With r²SCAN+D3(BJ), we obtain for RhTe6Br3 in R-3c a lattice parameter a of 14.78 Å and a c lattice constant of 9.817 Å. When it is measured, a = 14.619 Å (single crystal, 293 K, single-crystal X-ray diffraction).